{"formula": "rhombohedral Ba8Pd3Pt", "sg": "R-3m, rhombohedral", "xc": "r²SCAN+rVV10", "ħω_p (intraband, unscreened) [eV]": 2.39, "lowest plasmon excitation energy [eV]": 6.43, "−ε1/ε2 at 633 nm": 0.07, "solar absorptance of an opaque sample [%]": 53, "visible light transmittance of a 10 nm film [%]": 46, "hyperbolic window width [eV]": 0.00}
{"formula": "Sc4SbTe3", "sg": "Cmmm", "xc": "r²SCAN+rVV10", "ħω_p (intraband, unscreened) [eV]": 3.99, "smallest principal Drude plasma energy ħω_p [eV]": 3.74, "lowest plasmon excitation energy [eV]": 16.85, "solar absorptance of an opaque sample [%]": 57, "visible light transmittance of a 10 nm film [%]": 56, "hyperbolic window width [eV]": 0.00}
{"formula": "orthorhombic ScTaRu", "sg": "Cmcm, orthorhombic", "xc": "r2SCAN meta-GGA", "ħω_p (intraband, unscreened) [eV]": 4.22, "smallest principal Drude plasma energy ħω_p [eV]": 3.09, "lowest plasmon excitation energy [eV]": 14.70, "solar absorptance of an opaque sample [%]": 43, "visible light transmittance of a 10 nm film [%]": 16, "hyperbolic window width [eV]": 0.00}
{"formula": "CoPt2Te6", "sg": "P-31m", "xc": "r²SCAN+rVV10", "ħω_p (intraband, unscreened) [eV]": 3.76, "smallest principal Drude plasma energy ħω_p [eV]": 3.05, "lowest plasmon excitation energy [eV]": 18.90, "−ε1/ε2 at 633 nm": 0.02, "solar absorptance of an opaque sample [%]": 42, "visible light transmittance of a 10 nm film [%]": 19}
{"formula": "cubic SrPt4Bi12", "sg": "Im-3, cubic", "xc": "r²SCAN+rVV10", "ħω_p (intraband, unscreened) [eV]": 3.62, "lowest plasmon excitation energy [eV]": 12.67, "−ε1/ε2 at 633 nm": 0.27, "solar absorptance of an opaque sample [%]": 36, "visible light transmittance of a 10 nm film [%]": 20, "mean imaginary part of the interband dielectric function from 800 to 2500 nm": 44}
{"formula": "LaHf2CuP4", "sg": "Cmcm", "xc": "r2SCAN meta-GGA", "ħω_p (intraband, unscreened) [eV]": 1.79, "smallest principal Drude plasma energy ħω_p [eV]": 1.68, "lowest plasmon excitation energy [eV]": 17.23, "solar absorptance of an opaque sample [%]": 55, "visible light transmittance of a 10 nm film [%]": 21, "hyperbolic window width [eV]": 0.00}
{"formula": "monoclinic LaAuZn11", "sg": "C2/m, monoclinic", "xc": "r2SCAN meta-GGA", "ħω_p (intraband, unscreened) [eV]": 5.25, "smallest principal Drude plasma energy ħω_p [eV]": 4.34, "lowest plasmon excitation energy [eV]": 12.17, "−ε1/ε2 at 633 nm": 0.36, "solar absorptance of an opaque sample [%]": 29, "visible light transmittance of a 10 nm film [%]": 14}
{"formula": "tetragonal CaNi2As2", "sg": "I4/mmm, tetragonal", "xc": "r2SCAN meta-GGA", "ħω_p (intraband, unscreened) [eV]": 4.79, "smallest principal Drude plasma energy ħω_p [eV]": 4.31, "lowest plasmon excitation energy [eV]": 2.80, "width of the transparent window on the high-energy side of the plasmon [eV]": 0.00, "solar absorptance of an opaque sample [%]": 46, "visible light transmittance of a 10 nm film [%]": 34, "lab value": "plasma energy = 4.34 eV (single crystal, in the basal plane, 300 K, ab-plane reflectance)"}